Crystal, Space group, System, experimental value, Method, Remark, Result
hexagonal ordered In0.25Al0.75N, "P-6m2, No. 187", -, -, DFT (PBE), -, m_h* (harmonic average over directions) 0.547 m₀
rhombohedral Sn2CGe, "R3m, No. 160", "ε_[1-100] = +2%, uniaxial", -, DFT (LDA), -, "near-Fermi-level density of states (DOS, window half-width ≈ 0.2 eV) 0.165 states/eV per atom; ⟨v_F⟩ 4.228 10⁵ m/s; elastic strain energy 2.342 meV per atom; uniaxial stress (tension positive) 1.752 GPa"
tetragonal GdNi4Cd2, "I4/mcm, No. 140", -, -, PBE+U, -, unit-cell edge length a 7.432 Å; cell parameter along the c axis 8.431 Å
rhombohedral Al7As4Sb3, "R3m, No. 160", -, -, rev-vdW-DF2, -, m_h* (harmonic average over directions) 0.255 m₀
cubic Ge3As4, "P-43m, No. 215", -, -, DFT (PBEsol), -, incompressibility 56 GPa
tetragonal In2GaAlN4, "I-4, No. 82", -, -, DFT (PBEsol), doubtful, "relative permittivity ε_r (electronic contribution, averaged over directions) 6.861; n_avg (long-wavelength limit, mean over directions) 2.619"
MgCdW2O8, P2, "+3.6% uniaxial strain along [001], other dimensions held", -, DFT (r2SCAN), -, elastic strain energy 11.68 meV per atom; uniaxial stress (tension positive) 8.964 GPa
rhombohedral Ru2PtNiAl4, "R-3m, No. 166", -, -, DFT (PBEsol), -, atomic volume 13.1 Å^3/atom
AlBN2, P-6m2, -, -, PBE+D3(BJ), -, atomic volume 12.2 Å^3/atom
trigonal Zr3Se5Te, "P3m1, No. 156", -, -, r²SCAN+D3(BJ), -, "density 5.569 g/cm^3; average nearest-neighbor distance 2.712 Å; unit-cell edge length a 3.814 Å; ⟨d_NN⟩ (Zr site, 6-fold coordination) 2.725 Å"
Mo2SeTe3, P3m1, "+2% uniaxial strain along [11-20], other dimensions held", -, PBE+D3(BJ), -, average nearest-neighbor distance 2.656 Å; minimum first-shell coordination distance d_min of Te 2.704 Å; longest Te bond length in the first coordination shell 2.728 Å
trigonal TiMo3CN3, "P3m1, No. 156", -, -, AM05, doubtful: it includes the strain energy of another functional's geometry, E_form -0.75 eV/atom
ZrRuSi, P-62m, +1% biaxial strain in the (11-20) plane, unstrained ZrRuSi (P-62m): volume = 15.78 Å³/atom (diffraction), DFT (PBEsol), -, atomic volume 15.8 Å^3/atom
rhombohedral RbLaS2, "R-3m, No. 166", ε_biax = -1% in the (0001) plane, -, DFT (PBE), -, theoretical lowest direct bandgap 2.822 eV
nickeline (NiAs), P63/mmc, -, -, DFT (PBE), without LO-TO splitting, highest phonon wavenumber at q = 0 (without LO–TO splitting) 275 cm-1
orthorhombic Ga3AlAs2Sb2, "Pmm2, No. 25", -, -, DFT (PBEsol), -, unit-cell edge length a 4.177 Å; b-axis length 4.178 Å; cell parameter along the c axis 11.78 Å; density 5.084 g/cm^3; average nearest-neighbor distance 2.525 Å
monoclinic LaScTa2O8, "P2, No. 3", -, -, SevenNet-l3i5+D3(BJ) (machine-learned potential), -, minimum optical phonon frequency ω_min at the Γ point (imaginary modes negative) 52.85 cm-1
CuZnO2, P-4m2, -, -, DFT (LDA), -, E_form -1.08 eV/atom
orthorhombic CaFeSn, "Imm2, No. 44", -, -, DFT (PBE), -, unit-cell edge length a 4.654 Å; b-axis length 22.39 Å; cell parameter along the c axis 7.831 Å
Zr2V2WMo, C2/m, -, -, DFT (PBE), -, minimum optical phonon frequency ω_min at the Γ point (imaginary modes negative) 143.8 cm-1
orthorhombic SrCa2Ni3O6, "Cmmm, No. 65", -, -, DFT (PBE), -, magnetic moment 0.11 μB/atom
Cd3P2, Pn-3m, -, "Cd3P2 (P42/nmc): formation enthalpy = -27.4 kcal/mol, or -0.238 eV/atom (298 K)", DFT (r2SCAN), -, E_form 0.05 eV/atom
trigonal Zn6SeTe5, "P3m1, No. 156", -, -, DFT (PBEsol), -, unit-cell edge length a 4.233 Å; cell parameter along the c axis 20.88 Å; density 5.683 g/cm^3; average nearest-neighbor distance 2.578 Å
InGaN2, P-4m2, -, "In0.5Ga0.5N (alloy, wurtzite, P63mc): band gap = 1.75 eV (film, 295 K, optical absorption)", GW (G0W0@PBEsol), -, theoretical energy band gap 0.75 eV
orthorhombic ordered W0.5Mo0.5Se2, "Pmmn, No. 59", -, -, PBE+D3(BJ), -, longest Mo bond length in the first coordination shell 2.534 Å
rhombohedral In2Ga5P7, "R3m, No. 160", ε_biax = -1.5% in the (0001) plane, -, DFT (PBE), -, ε_⊥ (normal to the (0001) plane) 0.690 %
Li3Mn2Zn3, P4mm, -, -, DFT (LDA), -, magnetic moment 0.88 μB/atom
L12 Ni3Fe, Pm-3m, -, volume = 11.14 Å³/atom (diffraction), DFT (PBEsol), -, atomic volume 10.6 Å^3/atom
tetragonal Pb2SnTiO6, "P4/mmm, No. 123", at a pressure of 9 GPa, -, DFT (PBEsol), -, unit-cell edge length a 3.948 Å; cell parameter along the c axis 7.850 Å; density 9.189 g/cm^3; average nearest-neighbor distance 2.101 Å; minimum first-shell coordination distance d_min of Pb 2.732 Å; longest Pb bond length in the first coordination shell 2.835 Å
trigonal GeMg2Se3, "P-3m1, No. 164", -, -, PET-OMat-S (machine-learned potential), -, atomic volume 21.7 Å^3/atom
cubic VCoSi, "F-43m, No. 216", "-3% (001) biaxial strain, out-of-plane dimension fixed", -, DFT (PBEsol), -, average electron effective mass 0.24 m₀
rhombohedral TaSi7C8, "R3m, No. 160", -, -, SevenNet-0 (machine-learned potential), without LO-TO splitting, highest phonon wavenumber at q = 0 (without LO–TO splitting) 826 cm-1